First-principles data

Calculations on alpha-Ti [P6₃/mmc] with DFT-PBEsol yield a volume of 17 Å³/atom. As measured, it has a volume of 17.66 Å³/atom (diffraction).